First-principles data

| Compound | Space group | System | Functional | Remark | Result | observed |
|---|---|---|---|---|---|---|
| CoNi7SiGe7 | Cm | +0.75% biaxial strain parallel to (100) | GGA-PBEsol | - | cell parameter a 10.50 Å; cell parameter along the b axis 6.819 Å; c-axis lattice parameter 5.800 Å; ρ_calc 8.046 g/cm3; ⟨dNN⟩ 2.315 Å; minimum first-shell coordination distance d_min of Ni 2.262 Å | - |
| huntite-type YFe3B4O12 | R32 | - | PBE+U | - | cell parameter a 9.624 Å; c-axis lattice parameter 7.657 Å | - |
| ScAlN2 | C2/m | -2% [001] uniaxial strain | GGA-PBEsol | - | cell parameter a 10.06 Å; cell parameter along the b axis 3.037 Å; c-axis lattice parameter 5.153 Å; ρ_calc 4.276 g/cm3; ⟨dNN⟩ 2.085 Å; minimum first-shell coordination distance d_min of N 2.059 Å | - |
| Zn3GeO4 | Cm | under an applied pressure of 4 GPa | GGA-PBEsol | doubtful | cell parameter a 5.500 Å; ⟨dNN⟩ 1.929 Å; minimum first-shell coordination distance d_min of O 1.886 Å; longest O bond length in the first coordination shell 2.139 Å | - |
| MnCoPd3Ni3 | P-4m2 | - | GGA-PBE | - | cell parameter a 3.728 Å; c-axis lattice parameter 7.526 Å; ρ_calc 9.669 g/cm3; ⟨dNN⟩ 2.574 Å; minimum first-shell coordination distance d_min of Pd 2.572 Å; longest Pd bond length in the first coordination shell 2.759 Å | - |
| Zr6NiTe2 | P-62m | +2.4% biaxial strain parallel to (0001) | GGA-PBEsol | - | cell parameter a 7.828 Å; c-axis lattice parameter 3.585 Å; ρ_calc 7.517 g/cm3; ⟨dNN⟩ 2.809 Å; minimum first-shell coordination distance d_min of Zr 2.597 Å; lattice strain perpendicular to the (0001) planes -2.112 % | - |
| Cs4V2O5 | C2/c | - | PBE+U | - | cell parameter a 7.661 Å; cell parameter along the b axis 18.50 Å; c-axis lattice parameter 7.772 Å; β (conventional cell) 104.4 ° | - |
| CrTiHfN3 | P3m1 | +2% biaxial strain parallel to (0001) | GGA-PBE | - | cell parameter a 3.155 Å; c-axis lattice parameter 7.135 Å; ρ_calc 8.652 g/cm3; ⟨dNN⟩ 2.151 Å; minimum first-shell coordination distance d_min of Ti 2.146 Å; longest Ti bond length in the first coordination shell 2.221 Å | - |
| W3Mo5 | Cmm2 | - | r²SCAN | - | cell parameter a 3.160 Å; cell parameter along the b axis 4.478 Å; c-axis lattice parameter 17.87 Å; ρ_calc 13.54 g/cm3; ⟨dNN⟩ 2.734 Å; minimum first-shell coordination distance d_min of W 2.737 Å | - |
| Sr3ZrTi2O9 | P4/mmm | - | GGA-PBE | - | cell parameter a 4.034 Å; c-axis lattice parameter 12.01 Å; ρ_calc 5.044 g/cm3; ⟨dNN⟩ 2.144 Å | - |
| Al2TaNbO8 | Cm | -4.5% [010] uniaxial strain | GGA-PBEsol | - | cell parameter a 12.41 Å; cell parameter along the b axis 3.607 Å; c-axis lattice parameter 6.525 Å; ρ_calc 5.460 g/cm3; ⟨dNN⟩ 1.847 Å; minimum first-shell coordination distance d_min of Ta 1.814 Å | - |
| AgGaSSe | Pm | -2.25% biaxial strain parallel to (010) | PBE+D3(BJ) | doubtful | cell parameter a 3.756 Å; longest Ag bond length in the first coordination shell 2.723 Å | - |
| Ba2Sn | Pnma | - | GGA-PBE | - | cell parameter a 8.831 Å; cell parameter along the b axis 5.692 Å; c-axis lattice parameter 10.76 Å; ρ_calc 4.833 g/cm3; ⟨dNN⟩ 3.550 Å | - |
| Ag2InScO4 | P-3m1 | - | GGA-PBEsol | - | cell parameter a 3.230 Å; c-axis lattice parameter 12.43 Å; ρ_calc 6.495 g/cm3; ⟨dNN⟩ 2.078 Å; minimum first-shell coordination distance d_min of Ag 2.053 Å; longest Ag bond length in the first coordination shell 2.068 Å | - |
| TaNbO5 | P2/m | -0.75% biaxial strain parallel to (001) | GGA-PBEsol | - | cell parameter a 6.742 Å; cell parameter along the b axis 3.826 Å; c-axis lattice parameter 7.693 Å; ρ_calc 6.132 g/cm3; ⟨dNN⟩ 1.916 Å; minimum first-shell coordination distance d_min of O 1.860 Å | - |
| BaSrZr2O6 | P4/mmm | - | GGA-PBEsol | - | cell parameter a 4.162 Å; c-axis lattice parameter 8.322 Å; ρ_calc 5.798 g/cm3; ⟨dNN⟩ 2.244 Å | - |
| TiMoC2 | R-3m | - | GGA-PBE | - | cell parameter a 3.058 Å; c-axis lattice parameter 15.14 Å; ρ_calc 6.819 g/cm3; ⟨dNN⟩ 2.166 Å | - |
| Cs4GaVAs4 | I222 | -1.2% biaxial strain parallel to (010) | GGA-PBEsol | - | cell parameter a 6.143 Å; cell parameter along the b axis 7.854 Å; c-axis lattice parameter 14.24 Å; ρ_calc 4.600 g/cm3; ⟨dNN⟩ 2.806 Å; minimum first-shell coordination distance d_min of As 2.377 Å | - |
| V3NO7 | R3m | - | PBE+U | - | cell parameter a 8.127 Å; c-axis lattice parameter 7.389 Å | - |
| delafossite CuInO2 | - | -0.5% biaxial strain parallel to (10-10) | GGA-PBEsol | - | cell parameter a 3.319 Å; c-axis lattice parameter 17.22 Å; ρ_calc 6.412 g/cm3; ⟨dNN⟩ 1.908 Å; minimum first-shell coordination distance d_min of O 1.818 Å; longest O bond length in the first coordination shell 1.818 Å | unstrained CuInO2 (3-layer polytype, R-3m): a = 3.29, c = 17.39 Å (powder) |
| MgMn9Zn2O16 | C2 | - | PBE+U | - | cell parameter a 8.266 Å; cell parameter along the b axis 8.194 Å; c-axis lattice parameter 9.455 Å; β (conventional cell) 90.10 ° | - |
| layered LiCrO2 | - | - | GGA-PBEsol | not the ground state | cell parameter a 2.913 Å; c-axis lattice parameter 14.18 Å; ρ_calc 4.348 g/cm3; ⟨dNN⟩ 2.023 Å | a = 2.898, c = 14.423 Å |
| Mg3HgO4 | Cmmm | -0.75% biaxial strain parallel to (100) | GGA-PBE | - | cell parameter a 6.404 Å; cell parameter along the b axis 8.836 Å; c-axis lattice parameter 3.114 Å; ρ_calc 6.360 g/cm3; ⟨dNN⟩ 2.151 Å; minimum first-shell coordination distance d_min of O 2.084 Å | - |
| InGa7P8 | P3m1 | +2% biaxial strain in the (0001) plane | LDA | - | cell parameter a 3.914 Å; c-axis lattice parameter 25.19 Å; ρ_calc 4.226 g/cm3; ⟨dNN⟩ 2.358 Å; minimum first-shell coordination distance d_min of P 2.335 Å; longest P bond length in the first coordination shell 2.522 Å | - |